- ZrIr2Zn in P4/mmm: r2SCAN calculated band gap including spin-orbit coupling 0.00 eV
- IrRhMg2 in Cm: r2SCAN calculated band gap including spin-orbit coupling 0.00 eV
- AuSnSe2 in R-3m: r²SCAN+rVV10 calculated band gap including spin-orbit coupling 0.00 eV
- MgPtP in Pmc21: r2SCAN calculated band gap including spin-orbit coupling 0.00 eV
- Sn4(PO4)3 in R3c: r2SCAN calculated band gap including spin-orbit coupling 0.00 eV
- Ta3Cu in Cmmm: r2SCAN calculated band gap including spin-orbit coupling 0.00 eV
- Y6PdTe5 in C2/m: HSE06 calculated band gap including spin-orbit coupling 0.00 eV
- V3Hg2Cl8 in C2/m: r²SCAN+U+rVV10 calculated band gap including spin-orbit coupling 0.00 eV
- ordered SrPd2Sb1.5P0.5 in P-4m2: HSE06 calculated band gap including spin-orbit coupling 0.00 eV
- WP2 in C2/m: HSE06 calculated band gap including spin-orbit coupling 0.00 eV; vs experimental value: WP2 (Cmc21): band gap = 0 eV (a metal, no gap)
- Ir2Ca13 in P-1: r2SCAN calculated band gap including spin-orbit coupling 0.00 eV
- Mg3Sb in I4/mmm: r2SCAN calculated band gap including spin-orbit coupling 0.00 eV